At the DFT-LDA level, Mo2N3TiZr6 [C2/m] (remark: doubtful: it includes the strain energy of another functional's geometry) shows a mixing enthalpy with respect to Immm MoZr2N and Immm TiZr2N of -22.82 meV per atom.

Experimentally, AlSb (F-43m) has a bulk modulus of 59.2 GPa (298 K, adiabatic). At the AFQMC level, B3 AlSb shows an incompressibility of 62 GPa.

At the DD-RSH-CAM level, Br5Cs2IZr [I4mm] shows a calculated smallest valence-to-conduction band gap at the same k-point of 4.954 eV.

Measurements on BiNbO4 (P-1) find a volume of 13.55 Å³/atom (diffraction). At the DFT (PBEsol) level, BiNbO4 [Pbcn] shows an atomic volume of 14.0 A^3/atom.